At the r2SCAN level, triclinic ordered NbAs0.75P0.25 (P1, No. 1) (P1 order with 44% unlike pairs) shows a computed E_gap of 0.00 eV.
According to PBEsol, tetragonal IrAl2 (P4/mmm, No. 123) (+1.5% uniaxial strain along [110]) has a unit-cell parameter a of 4.270 Å, a length of lattice vector c of 2.793 Å, a mass density of 8.028 g cm⁻³, a mean nearest-neighbour distance of 2.551 Å, a shortest center-to-vertex distance in the Al coordination polyhedron of 2.551 Å and a longest Al bond length in the first coordination shell of 3.056 Å.
At the SCAN level, tetragonal InAlO3 (I4/mcm, No. 140) shows a ΔEf of -2.45 eV atom⁻¹.
At the r²SCAN0 level, orthorhombic YScAlN3 (Imm2, No. 44) shows a computed smallest valence-to-conduction band gap at the same k-point of 3.326 eV.
At the PBEsol level, orthorhombic ZrGeO4 (zirconium germanate) (Cmmm, No. 65) shows a unit-cell parameter a of 6.537 Å, a lattice constant b of 6.678 Å, a length of lattice vector c of 3.060 Å, a mass density of 5.664 g cm⁻³ and a mean nearest-neighbour distance of 1.942 Å.
According to PET-MAD-S 1.6 (machine-learned potential), tetragonal PbTiO3 (P4mm) has a cell volume per atom of 13.1 Å^3/atom. In the lab, it shows a volume of 12.62 Å³/atom (298 K, diffraction).
According to MEAM (force field), 2H-aluminum nitride (+2.4% uniaxial strain along [11-20]) has a cell volume per atom of 10.5 Å^3/atom. In the lab, unstrained AlN (P63mc) shows a volume of 10.43 Å³/atom (diffraction).
At the PET-OMAD-S+D3(BJ) (machine-learned potential) level, trigonal Ga4TeSeS2 (P3m1, No. 156) (-1% uniaxial strain along [1-100]) shows a softest optical mode frequency at q = 0 (negative if unstable) of 29.03 cm^-1.